DFT results

Formula; Space group; System; Method; Remark; Result; lab value
TaWS₃Se; #12; ultrathin sheet, 1 monolayer; PBE+D3(BJ); -; calculated band gap 0.00 eV; -
akimotoite (magnesium metasilicate); #148; (112̄0) face, film thickness 4.8 Å; GGA-PBE; -; electron affinity 3.03 eV; -
NaCu4Sb2; R-3m; (11-20) surface, 6.4 Å film; PET-MAD-S 1.6 (machine-learned potential); -; surface energy 0.66 J/m2; -
BiSb₃O₄Br₄; -; Sn_{Sb} defect (site 2 of 2) in a sheet, 1 out of 6; GGA-PBEsol; doubtful; electron affinity 5.72 eV; -
Ge (germanium); -; (111) face, d_slab = 13.3 Å, hydrogen termination; HSE; -; calculated smallest direct gap 0.912 eV; -
AsSbSe₃; #62; Se_{Sb}× defect, 40 atoms per supercell, pure elements as reference; MACE-MPA-0 (machine-learned potential); doubtful: it includes the strain energy of another functional's geometry; defect formation energy 1.41 eV; -
SiGe; C2/m; (100) surface, 11.9 Å film, hydrogen-capped; GGA-PBE; -; electron affinity 3.52 eV; -
ordered GaSb₀.₇₅P₀.₂₅; #215; Te_{Sb} defect, Te doping level: 8.33%; DFT-LDA; doubtful; density of states within about 0.4 eV of the Fermi level 0.127 states/eV per atom; -
(010) TaNb₂N₃ surface; #8; film thickness 4.4 Å; r²SCAN; -; work function 4.00 eV; -
Nb2C; P-3m1; (10-10) surface, 16.3 Å film; revPBE; doubtful: it includes the strain energy of another functional's geometry; surface energy 3.00 J/m2; -
YLuAsBi; #160; S_{Bi} defect, S doping level: 25%; GGA-PBE; -; "lattice constant a 4.179 Å; lattice constant c 20.68 Å; mean distance from the doped site to its 6 nearest neighbours 2.987 Å; change in volume per atom -4.174 %"; -
Nb3WTe6S2; -; sheet; SevenNet-0 (machine-learned potential); -; energy of formation -0.60 eV/atom; -
Ga₄TeSeS₂; #8; ultrathin sheet, thickness of 2 layers; rev-vdW-DF2; doubtful; electron affinity 4.91 eV; -
rhombohedral bismuth(III) iodide; #148; ultrathin sheet, thickness of 2 layers; PBEsol+D3; -; calculated band gap 2.38 eV; BiI3 (6-layer polytype, R-3): band gap 2.8 eV (film, 1 layer, scanning tunnelling spectroscopy)
IrCuAl4; I422; -; SevenNet-0 (machine-learned potential); -; "elastic constant C44 8.43 GPa; Poisson's ratio (Hill average) 0.452; longitudinal speed of sound in a polycrystal 4.353 km/s; transverse speed of sound in a polycrystal 1.291 km/s; elastic Debye temperature 176.3 K"; -
(112̄0) ZnAl₃C₃ surface; #160; film thickness 8.4 Å; GGA-PBEsol; -; work function 4.90 eV; -
PtAu; -; (110) surface slab, ~12 Å thick ({100} of the parent cubic lattice), outermost Au replaced by Pd; GGA-PBE; -; work function 5.35 eV; -
SnSSe; P3m1; sheet, 4 layers; PBE+D3(BJ); -; cleavage energy 0.35 J/m2; -
(100) Zr₃Si surface; #86; film thickness 10.9 Å; GGA-PBEsol; -; work function 3.57 eV; -
B₈As₄Bi₃Sb; #119; -; GGA-PBE; -; energy of formation 0.43 eV/atom; -
WMo₂Ge₆; #12; Mo_{Ge}× defect (next to 5 Ge and 5 Mo), supercell of 27 atoms; r²SCAN; -; density of states within about 0.4 eV of the Fermi level 0.307 states/eV per atom; -
NbTi₃O₈; #12; -; LAK; doubtful: it includes the strain energy of another functional's geometry; energy of formation -3.28 eV/atom; -
AlCu; R-3m; (11-20) surface, 7.0 Å film; GGA-PBE; -; density of states within about 0.2 eV of the Fermi level 0.331 states/eV per atom; -
Hf3Zr2N5; C2/m; neutral N interstitial, 30-atom cell; r²SCAN; -; density of states within about 0.4 eV of the Fermi level 0.252 states/eV per atom; -
ScAlO₃ (scandium orthoaluminate); #12; (100) face, film thickness 10.6 Å; r²SCAN; -; calculated band gap 3.33 eV; -
AlB2-type yttrium diboride; #191; -; r²SCAN; -; volume 12.1 Å³/atom; volume 12.12 Å³/atom (diffraction)
ordered Ba₀.₅Sr₀.₅Si₆; #38; -; DFT-LDA; -; energy of formation -0.16 eV/atom; -
TiNbCuAl₅; #123; V_{Cu}× defect, supercell of 32 atoms; r²SCAN; -; "mean outward shift of the defect site's first shell of neighbours -0.002 Å; largest shift of a host atom 0.060 Å"; -
Al₁₂P₁₀SbAs; #38; -; GGA-PBE; -; mean distance from Sb to its 4 nearest neighbours 2.608 Å; -
C15 ZrNi₂; -; Ti_{Zr} defect, Ti doping level: 25%; GGA-PBEsol; -; "lattice constant a 6.812 Å; mean distance from the doped site to its 16 nearest neighbours 2.835 Å; change in volume per atom -2.599 %"; -
GeS (germanium(II) sulfide); -; ultrathin sheet; PBE0@PBE; -; electron affinity 2.74 eV; -
InGa₃AlP₂As₃; #8; -; r²SCAN; -; "mean distance from In to its 4 nearest neighbours 2.571 Å; mean distance from Ga to its 4 nearest neighbours 2.428 Å"; -